Computed values

Task: estimate the GW (G0W0@HSE06) result for ordered InP0.2As0.8 (I-4m2).
Answer: calculated direct gap Eg,dir 0.489 eV

Task: estimate the MS0 result for GaAl2BP4 (Pmm2).
Answer: calculated direct gap Eg,dir 1.601 eV

Task: estimate the GAM result for Tl2HSeBr (P2_1/m) (-1.2% (001) biaxial strain).
Answer: calculated direct gap Eg,dir 1.699 eV

Task: estimate the HSE result for Ga5NP3As (Imm2).
Answer: calculated direct gap Eg,dir 1.289 eV and reciprocal of the direction-averaged inverse hole effective mass 0.227 m0

Q: What does HSE give for ordered Cs1.5Rb0.5S (P-4m2)?
A: The calculated direct gap Eg,dir is 2.858 eV.

Task: estimate the GGA-PBEsol result for ordered Ge0.75Si0.25 (P-4m2) (pressure: 8 GPa).
Answer: calculated direct gap Eg,dir 0.469 eV

Task: estimate the vdW-DF3-opt1 result for cristobalite-like boron orthophosphate (pressure: 4 GPa).
Answer: calculated direct gap Eg,dir 8.003 eV

Task: estimate the HISS result for Ba2SeH2 (I4/mmm) (+0.5% biaxial strain in the (100) plane).
Answer: calculated direct gap Eg,dir 3.254 eV, strain energy Es 0.333 meV/atom and average of the two in-plane principal stresses (tension taken as positive) 0.440 GPa

Q: What does HSE give for Cu2MgSiTe4 (I-4)?
A: The calculated direct gap Eg,dir is 1.670 eV.

Task: estimate the HSE12s result for ordered Mg0.4Zn0.6Te (I-4m2) (+1.5% strain along [110], no Poisson relaxation).
Answer: calculated direct gap Eg,dir 2.449 eV

Task: estimate the TASK result for CsLiTeCl6 (P312) (pressure: 2 GPa).
Answer: calculated direct gap Eg,dir 3.817 eV

Task: estimate the B1WC result for CdO (P63/m).
Answer: calculated direct gap Eg,dir 1.387 eV
Measurements on CdO (Fm-3m) find a smallest direct gap of 2.22 eV (polycrystal, optical, degenerate n-type, annealed at 800 C, Burstein-shifted, photocurrent spectroscopy).

Task: estimate the HISS result for monoclinic copper germanium sulphide.
Answer: calculated direct gap Eg,dir 2.017 eV
When Cu2GeS3 (Cc) is measured, the band gap is 1.59 eV (exciton photoluminescence).

Q: What does HSE give for ordered In0.5Ga0.5As0.25Sb0.25P0.5 (Pm) (pressure: 1 GPa)?
A: The calculated direct gap Eg,dir is 0.720 eV.

Task: estimate the HSE result for ordered Cd0.2Zn0.8S0.6Te0.4 (R3m) (+0.75% (11-20) biaxial strain).
Answer: calculated direct gap Eg,dir 1.190 eV, strain energy Es 0.909 meV/atom and average of the two in-plane principal stresses (tension taken as positive) 0.787 GPa

Task: estimate the vdW-DF-cx result for HfZrPtSe6 (P3m1) (shear strain of +3.38% between the [11-20] and [1-100] directions) (remark: doubtful: the gap is so narrow that the bands may be crossed or inverted).
Answer: calculated direct gap Eg,dir 0.722 eV

Task: estimate the optB88-vdW result for ordered Cs0.5Na0.5MgAs (P4mm).
Answer: calculated direct gap Eg,dir 0.856 eV

Q: What does DFT-LDA give for NaPbTlBr6 (P312)?
A: The calculated direct gap Eg,dir is 1.348 eV.

Task: estimate the HSE12 result for Cs3AgF6 (P-1) (pressure: 4 GPa) (remark: doubtful: the cells may be in different spin or electronic states, so their differences needn't come from the stated change).
Answer: calculated direct gap Eg,dir 2.947 eV

Q: What does PBE0 give for BaAu2O4 (I41/a) (+2.4% uniaxial strain along [001])?
A: The calculated direct gap Eg,dir is 3.698 eV.

Q: What does revM06 give for GaAlBP3 (Imm2)?
A: The calculated direct gap Eg,dir is 2.967 eV.

Task: estimate the HSE result for Rb3AuI2 (I4/mmm).
Answer: calculated direct gap Eg,dir 3.530 eV

Task: estimate the HSE result for rock-salt indium mononitride (remark: doubtful).
Answer: calculated direct gap Eg,dir 1.939 eV
In experiments on InN (P63mc), the band gap is 0.67 eV (direct).

Q: What does vdW-DF3-opt1 give for Kr (P63/mmc) (at 2 GPa)?
A: The calculated direct gap Eg,dir is 7.234 eV.
Experiment gives Kr (solid, Fm-3m) at ambient pressure a band gap of 11.6 eV (single crystal).

Task: estimate the HISS result for Ga4Al3P3Sb4 (R3m) (+2.25% shear strain between [0001] and [1-100]).
Answer: calculated direct gap Eg,dir 0.498 eV, strain energy Es 1.583 meV/atom and tangential stress 0.909 GPa

Q: What does r²SCAN0 give for Ga2B2P3Sb (R3m)?
A: The calculated direct gap Eg,dir is 2.231 eV.

Task: estimate the M06-HF result for NaLiSc2Te4 (I-4).
Answer: calculated direct gap Eg,dir 7.885 eV

Q: What does GGA-PBEsol give for Sr2SiSe5 (Cm)?
A: The calculated direct gap Eg,dir is 0.727 eV.

Q: What does M08-HX give for ordered In0.2Al0.8P0.8Sb0.2 (R3m) (under uniaxial strain of +3% in the [11-20] direction)?
A: The calculated direct gap Eg,dir is 3.502 eV.

Task: estimate the GW (G0W0@r²SCAN) result for AsSe2S3F (P1).
Answer: calculated direct gap Eg,dir 2.154 eV

Task: estimate the HSE result for InBAl6N8 (P3m1).
Answer: calculated direct gap Eg,dir 2.313 eV

Task: estimate the HISS result for RuPtO4 (Cmmm) (+2.4% biaxial strain in the (001) plane) (remark: doubtful: the run may have ended in a false, metastable or unconverged electronic or spin state).
Answer: calculated direct gap Eg,dir 0.872 eV